Simulation summary

Within PBE, CaClF (Pnma) is found to have a ΔH_f of -3.14 eV per atom.
Within r²SCAN+U+rVV10, F8FeTi (Pmn2_1) is found to have a maximum magnetic moment on an individual atom of 3.18 μ_B, a saturation magnetic polarisation J_s of 0.00 T and a min(E_non-FM) − E_FM of -102 meV per magnetic atom.
K6O4 (C2/m) was studied in r2SCAN, where its theoretical density equals 2.40 g/cm³, its energy above the convex hull of competing phases equals 19 meV atom⁻¹ and its atomization energy per atom equals 2.80 eV per atom.
Al2CuMn (I4/mmm) was studied in r2SCAN, where its calculated E_g equals 0.00 eV.
Cs2KO14Si4U2 (Cmmm) was studied in r2SCAN (remark: the magnetic order is undecided), where its magnetic moment equals 0.13 Bohr magnetons per atom.
Within PBE, Cu3O7VW (R3m) is found to have a magnetic moment of 0.00 Bohr magnetons per atom.
Within PBEsol+DMFT at 600 K with a fixed double counting, AuLuNi4 (F-43m) (double counting: fixed, kelvin: 600) is found to have a magnetic-ion contribution to the states at the poorer edge of the DMFT gap (0 if there is no gap or a wide band sets it) of 0.0 %.
Within r2SCAN, Cs6NaSbTe (P-6) is found to have a calculated direct band gap of 0.52 eV.
Within r²SCAN+rVV10, AlH3O3 (R3c) (no spin) is found to have a mean atomic volume of 6.8 Å3/atom. Experimentally, AlH3O3 (P21/c) has a volume of 7.39 Å³/atom (diffraction).
Hg2O4SrZn (I222) was studied in HSEsol, where its ΔH_f equals -1.23 eV per atom.
CaNi3Mn4O8 (R-3m) was studied in r2SCAN, where its ΔH_f equals -1.74 eV per atom.
Within PBE, ScTiGa (P63/mmc) is found to have a theoretical density of 4.87 g/cm³, an energy above the convex hull of competing phases of 68 meV atom⁻¹, an atomization energy per atom of 4.40 eV per atom and a density of states at the Fermi energy of 0.61 per eV per atom.